Computed values

rSCAN gives VNbSiN [R3m] a density of states within about 0.2 eV of the Fermi level of 0.909 states/eV per atom and a mean Fermi velocity of 3.055 10⁵ m/s.

PET-MAD-S 1.6 (machine-learned potential) gives HfSiO4 [Cmmm] (+1.2% biaxial strain in the (001) plane) a lowest optical phonon at the zone centre (negative if imaginary) of 157.6 cm⁻¹.

EAM (force field) gives TaWNi6 [P-6m2] (-2.4% biaxial strain in the (0001) plane) an energy relative to the unstrained cell of 21.67 meV/atom and a mean in-plane stress, positive in tension of -13.03 GPa.

PBEsol gives Cd₅HgTe₆ (cadmium mercury telluride) [P3m1] an elastic constant C33 of 70.75 GPa, an elastic constant C44 of 11.36 GPa, a Poisson's ratio (Hill average) of 0.351, a longitudinal speed of sound in a polycrystal of 3.102 km/s, a transverse speed of sound in a polycrystal of 1.488 km/s and an elastic Debye temperature of 153.4 K.

PBEsol gives tetragonal rutile tin dioxide (external pressure of 12 GPa) a volume of 11.6 Å³ per atom. Experimentally, SnO2 (P42/mnm) at ambient pressure has a volume of 11.91 Å³/atom (diffraction).

PBEsol predicts that Ba₂SrZr₃O₉ (barium strontium zirconium oxide) [Cmmm] has a density of 5.947 g/cm³, a mean distance to the nearest neighbour of 2.251 Å, a lattice constant a of 5.903 Å, a lattice constant b of 17.69 Å, a lattice constant c of 4.171 Å and a mean distance from the Zr site to its 6 nearest neighbours of 2.086 Å.

r2SCAN gives TaMoN2 [P3m1] (-0.5% uniaxial strain along [0001]) a density of states within about 0.2 eV of the Fermi level of 0.312 states/eV per atom.

PBE predicts that SiPb [Pm3̄m] has a calculated band gap of 0.00 eV.

PBE+D3(BJ) predicts that Sn3S5Se [P3m1] (-0.75% biaxial strain in the (0001) plane) has an energy relative to the unstrained cell of 1.212 meV/atom and a mean in-plane stress, positive in tension of -1.097 GPa.

SevenNet-0 (machine-learned potential) gives ordered AlIn₀.₅Ga₀.₅O₃ [P6̄m2] an elastic constant C11 of 234.2 GPa, an elastic constant C12 of 251.6 GPa, an elastic constant C13 of 91.76 GPa, an elastic constant C33 of 259.7 GPa and an elastic constant C44 of 67.53 GPa.

HSE06@PBE predicts that Y₂AlBN₄ [Cm] has a calculated smallest direct gap of 3.351 eV.

PET-MAD-S 1.6 (machine-learned potential) gives NbRh intermetallic [Pmma] (applied [010]–[100] shear of +3%) an energy relative to the unstrained cell of 2.010 meV/atom and a shear stress of 1.331 GPa.

PBE gives beta-lead dioxide (uniaxial strain ∥ [110]: +1.6%, transverse dimensions constant) a mean distance to the nearest neighbour of 2.212 Å, a shortest distance from Pb to its first shell of neighbours of 2.205 Å and a longest distance from Pb to its first shell of neighbours of 2.252 Å.

PBEsol+D3 predicts that Ba₃AsPO₈ [R3m] (under uniaxial strain of +3% in the [0001] direction) has a calculated smallest direct gap of 4.417 eV.

PBEsol gives TaW2Mo2 [C2/m] a density of states within about 0.2 eV of the Fermi level of 0.437 states/eV per atom.

r2SCAN predicts that defect pyrochlore silver tantalate has a hole mass (harmonic mean over directions) of 1.132 m_e.

r2SCAN predicts that Li₂V₄O₁₁ (lithium vanadium oxide) [C2/m] has a net magnetic moment of 0.00 μB per atom.

HSE06 gives BaPbSn₂O₆ (barium lead tin oxide) [P4/mmm] a calculated smallest direct gap of 3.596 eV.

rev-vdW-DF2 gives 2H-WTe2 [P63/mmc] (+1.5% biaxial strain in the (0001) plane, other dimensions held) (remark: doubtful) a mean electron effective mass of 0.46 electron masses.

WC gives MnN (manganese mononitride) [P6₃mc] a net magnetic moment of 0.62 μB per atom.

PBEsol gives Ca₃Zn₄Sb₄ (calcium zinc antimonide) [Immm] a density of 5.535 g/cm³, a mean distance to the nearest neighbour of 2.852 Å, a lattice constant a of 4.172 Å, a lattice constant b of 8.807 Å, a lattice constant c of 14.19 Å and a mean distance from the Sb site to its first shell of neighbours of 2.900 Å.

LDA gives LaLuH₆ (lanthanum lutetium hydride) [R3̄m] a calculated band gap of 0.00 eV.

r2SCAN predicts that Co₄Al₃Fe intermetallic [Im3̄m] has a formation energy of -0.45 eV per atom.

GFN1-xTB (tight binding) predicts that WMo3S7Te [P3m1] (+1% biaxial strain in the (0001) plane) has an energy relative to the unstrained cell of 2.161 meV/atom and a mean in-plane stress, positive in tension of 1.904 GPa.

PBEsol gives AuAlTi₂O₆ (gold aluminum titanium oxide) [Pmm2] a formation energy of -2.28 eV per atom.

PBE+D3(BJ) predicts that α-calcium fluoride (under uniaxial strain of +0.5% in the [001] direction) has an energy relative to the unstrained cell of 0.096 meV/atom and a uniaxial stress, positive in tension of 0.705 GPa.

HSE06@PBE predicts that double perovskite Cs₂AgInF₆ [Fm3̄m] has a calculated band gap of 3.98 eV.

PET-OMat-S (machine-learned potential) predicts that HfNb intermetallic [P2₁/m] has a formation energy of 0.06 eV per atom.

r2SCAN gives a nanosheet of ordered AlSe₀.₅S₀.₅ (in-plane εxx = εyy = -1.5%) an electron affinity of 4.02 eV.

LDA gives Ge₂Si₃C₃Sn₂ [R3m] ((0001) biaxial strain, ε = -2%) a calculated band gap of 0.00 eV.

PBE gives DyTlSeTe [R3m] (remark: doubtful) a density of states within about 0.2 eV of the Fermi level of 1.664 states/eV per atom and a spin polarisation near the Fermi level of -88.68 %.

PET-OMAD-S (machine-learned potential) gives ordered Cs₀.₅K₀.₅GeBr₃ [Pm] (under uniaxial strain of -2% in the [100] direction) a volume of 34.3 Å³ per atom.